Computed values

[DFT (PBEsol)] ordered Na0.8Li0.2F (R-3m, #166), Hg-on-Na substitution (Hg_Na) (site 1 of 2), 1 in every 12 substituted: computed widest gap near the Fermi level = 3.049 eV, computed gap between filled and empty levels = 0.000 eV
[LAK] zinc-blende GaP (F-43m), (110) surface, 5.8 Å film: electron affinity = 4.84 eV [experiment: electron affinity 3.74 eV ((110) face, photoemission ionisation energy less the band gap)]
[optB86b-vdW] (100) Cu2Sb-type manganese aluminum germanide surface, 7.7-Å-thick slab: net magnetic moment = 0.76 μB per atom
[PBE0@PBE] (11-20) AlInS3 surface (R3c, #161), 9.4-Å-thick slab: computed band gap = 3.11 eV
[PET-MAD-S 1.6+D3(BJ) (machine-learned potential)] HfPtS4 (P2/m), sheet, 1 layer: cleavage energy = 0.39 J/m²
[DFT-LDA] (100) Na2KAsO4 surface (I-42m, #121), 8.6-Å-thick slab: ionization potential = 6.24 eV
[r2SCAN+rVV10] ordered AlGaMg0.5Zn0.5O4 (Imm2, #44): energy of mixing from AlGaZnO4 and AlGaMgO4 in the Imma structure = -1.270 meV/atom
[DFT (PBEsol)] MoGe2 (Pnma), (100) surface, 12.6 Å film: mean distance to the nearest neighbour = 2.574 Å, distance between the film's outermost nuclei = 11.62 Å, shortest distance between two atoms = 2.535 Å